h-BN in P63/mmc, -1.5% uniaxial strain along [0001] by LDA => E_strain 0.284 meV per atom, σ_uniaxial (tensile > 0) -0.785 GPa
trigonal ScGe₂SbSe₅ in #156 by LDA (remark: doubtful) => conduction-band effective mass 0.30 m_e
rhombohedral Bi₂Te₃ in #166, under biaxial strain of -0.75% in the (0001) plane by GFN1-xTB (tight binding) => average volume per atom 30.1 Å3/atom; vs expt.: unstrained Bi2Te3 (R-3m): volume = 33.95 Å³/atom (diffraction)
triclinic ordered Hf₀.₇₅Zr₀.₂₅O₂ in #2 by SevenNet-l3i5 (machine-learned potential) => E_f -3.45 eV per atom